Simulation summary

Calculations on FeB (Pnma) with GGA-PBEsol yield a DOS within ~0.2 eV of E_F of 0.804 states/eV per atom, a spin polarization around the Fermi energy of -76.47 % and a max. atomic spin moment m_s of 1.167 Bohr magnetons. Measurements on it find an ordered moment of 1.1 μB (for Fe, 4 K, magnetisation).
With GGA-PBE, we obtain for Al2CTe (R3m) (remark: without LO-TO splitting) a highest optical phonon frequency at Γ of 674 1/cm.
With GGA-PBEsol, we obtain for Al3NiPtIr (P4mm) a DOS within ~0.4 eV of E_F of 0.333 states/eV per atom.
Calculations on MoTaSe4 (Cm) with PBE+D3(BJ) yield a cell volume per atom of 20.2 Å3/atom.
With GGA-PBEsol, we obtain for a (110) slab of cristobalite-like GeSe2 (I-42d) (film thickness 8.1 Å) a theoretical lowest direct band-gap energy E_dir of 1.487 eV. In experiments on bulk GeSe2 (P21/c), the band gap is 2.5 eV (crystalline).
Calculations on the (001) surface of stishovite (SiO2) (P42/mnm) (4.0 Å film) with GGA-PBE yield a valence band maximum below the vacuum level of 7.01 eV. When SiO2 (amorphous) is measured, the ionisation energy is 9.4 eV.
With GGA-PBEsol, we obtain for TiWSiGe (Pmm2) a DOS within ~0.4 eV of E_F of 0.458 states/eV per atom.
With DFT-LDA, we obtain for a (001)-oriented film of Si (ca. 10 Å thick, outermost silicon exchanged for indium) (remark: doubtful) a DOS within ~0.2 eV of E_F of 0.413 states/eV per atom.